{"formula": "wurtzite InN", "sg": "P63mc", "xc": "DFT (LDA)", "bulk modulus K [GPa]": 147, "expt.": "bulk modulus 125.5 GPa (wurtzite, X-ray diffraction)"}
{"formula": "C40 VSi2", "sg": "P6422", "xc": "PET-OMATPES (a learned potential that was trained on r2SCAN), at its own relaxed structure and not DFT's", "mean atomic volume [Å³/atom]": 12.5, "expt.": "volume 12.82 Å³/atom (diffraction)"}
{"formula": "beryllium telluride", "sg": "F-43m", "xc": "r2SCANh", "remark": "of the electrons alone, at long wavelengths", "RI": 2.58, "refractive index anisotropy (Δn)": 0.000, "expt.": "refractive index 2.65 (at 589 nm)"}
{"formula": "CsCl-type thallium monobromide", "sg": "Pm-3m", "xc": "DFT (r2SCAN)", "remark": "without LO-TO splitting", "ω_max(Γ) [cm^-1]": 33, "expt.": "zone-centre TO phonon 43 cm⁻¹ (table mostly at 300 K)"}
{"formula": "terbium tetraboride", "sg": "P4/mbm", "xc": "AM05", "a-axis length [Å]": 7.067, "length of lattice vector c [Å]": 3.993, "expt.": "a = 7.13 Å (tetragonal)"}
{"formula": "alpha-anhydrous beryllium sulfate", "xc": "BEEF-vdW", "calculated E_gap [eV]": 6.98}
{"formula": "sodium trihydrogen selenite", "sg": "P2_1/c", "case": "on the r2SCAN structure", "xc": "G0W0@r2SCAN, plus r2SCAN's shift by spin-orbit coupling", "calculated minimum direct band gap [eV]": 7.49, "expt.": "optical gap 4.9 eV (single crystal, 298 K, approximate value, optical absorption edge)"}
{"formula": "orthorhombic lanthanum iron oxide", "xc": "PBE+U", "spin moment of iron [μ_B]": 3.83, "expt.": "ordered moment 4.65 μB (for Fe, 43 K, neutron powder diffraction)"}
{"formula": "trinickel boride", "sg": "Pnma", "xc": "revPBE+D3", "a-axis length [Å]": 5.112, "unit-cell edge length b [Å]": 6.535, "length of lattice vector c [Å]": 4.328, "expt.": "a = 5.222, b = 6.617, c = 4.392 Å (293 K, diffraction, on the paper's own axes)"}
{"formula": "akimotoite (MgSiO3)", "sg": "R-3", "xc": "rVV10", "shear modulus (isotropic average) [GPa]": 117, "E_iso [GPa]": 290, "isotropic Poisson's ratio": 0.245, "C11 [GPa]": 413, "C12 [GPa]": 137, "C13 [GPa]": 72.2, "expt.": "shear modulus 132 GPa (single crystal, Brillouin spectroscopy at room conditions), Poisson's ratio 0.24 (akimotoite), C11 472 GPa (ilmenite, single crystal), C12 168 GPa (ilmenite structure, 298 K), C13 70 GPa (ilmenite structure, 298 K); MgSiO3 (phase not stated): Young's modulus 90 GPa (ceramic)"}
{"formula": "FeB-type titanium monoboride", "xc": "DFT (r2SCAN)", "a-axis length [Å]": 6.113, "unit-cell edge length b [Å]": 3.052, "length of lattice vector c [Å]": 4.567, "expt.": "a = 6.14, c = 4.57 Å (polycrystal, Debye-Scherrer X-ray powder diffraction, on the paper's own axes)"}
{"formula": "tetragonal sodium tetrahydridoborate", "sg": "P4_2/nmc", "xc": "DFT (r2SCAN)", "shear modulus (isotropic average) [GPa]": 12.2, "E_iso [GPa]": 31.0, "isotropic Poisson's ratio": 0.268}
{"formula": "lithium metagermanate", "sg": "Cmc2_1", "xc": "r2SCANh", "remark": "the highest polar mode's", "ω_TO(Γ) [cm^-1]": 825}
{"formula": "γ-nickel", "xc": "BEEF-vdW", "shear modulus (isotropic average) [GPa]": 89.2, "E_iso [GPa]": 230, "isotropic Poisson's ratio": 0.289, "C11 [GPa]": 256, "C12 [GPa]": 144, "C13 [GPa]": 144, "expt.": "shear modulus 77 GPa (annealed), Young's modulus 210 GPa (approximate), Poisson's ratio 0.3 (fcc, 298 K), C11 250 GPa (single crystal, 298 K, demagnetised), C12 147 GPa (fcc, single crystal)"}
{"formula": "magnetite (triiron tetraoxide)", "xc": "DFT (LDA)", "shear modulus (isotropic average) [GPa]": 53.9, "E_iso [GPa]": 145, "isotropic Poisson's ratio": 0.348, "C11 [GPa]": 216, "C12 [GPa]": 131, "C13 [GPa]": 131, "expt.": "shear modulus 60.3 GPa (magnetite, inverse spinel, single crystal, VRH average from single-crystal constants, GHz ultrasonic interferometry), Young's modulus 230.8 GPa (magnetite, isotropic mean value for mineral), Poisson's ratio 0.263 (cubic, 293 K, polycrystal average from single-crystal data), C11 273 GPa (magnetite, single crystal, 298 K), C12 106 GPa (magnetite, single crystal, 298 K)"}
{"formula": "iridium disulphide", "sg": "Pnma", "xc": "SCAN", "a-axis length [Å]": 19.866, "unit-cell edge length b [Å]": 3.567, "length of lattice vector c [Å]": 5.632, "expt.": "a = 19.791, b = 3.567, c = 5.624 Å (diffraction, on the paper's own axes)"}
{"formula": "chalcopyrite AgAlS2", "sg": "I-42d", "xc": "HSEsol", "formation energy [eV per atom]": -0.90}
{"formula": "tetragonal CsAuI3 perovskite", "xc": "vdW-DF-cx", "mean atomic volume [Å³/atom]": 39.7, "expt.": "volume 41.49 Å³/atom (297 K, diffraction)"}
{"formula": "rocksalt lithium chloride", "xc": "RPBE", "C33 [GPa]": 40.3, "C44 [GPa]": 23.5, "C66 [GPa]": 23.5, "expt.": "C44 24.9 GPa (300 K)"}
{"formula": "thallous telluride", "sg": "C2/c", "xc": "B3LYP", "remark": "it relaxed far from the starting structure", "formation energy [eV per atom]": -0.42, "expt.": "formation enthalpy -92 kJ/mol (298 K)"}
{"formula": "kosmochlor (NaCrSi2O6)", "xc": "SCAN", "bulk modulus K [GPa]": 137, "expt.": "bulk modulus 134 GPa (with a fitted pressure derivative of 2.0, by high-pressure x-ray diffraction, on a single crystal)"}
{"formula": "BaMn2P2", "sg": "I4/mmm", "xc": "revTPSS", "mean atomic volume [Å³/atom]": 19.7, "expt.": "volume 21.29 Å³/atom (diffraction)"}
{"formula": "Pd2MnSn", "sg": "Fm-3m", "xc": "rev-vdW-DF2", "net magnetic moment μ [μB/atom]": 1.03, "expt.": "saturation moment per atom 1.058 μB (saturation magnetisation)"}
{"formula": "h-holmium manganite", "xc": "PBE0", "shear modulus (isotropic average) [GPa]": 82.7, "E_iso [GPa]": 214, "isotropic Poisson's ratio": 0.296, "C11 [GPa]": 242, "C12 [GPa]": 117, "C13 [GPa]": 134}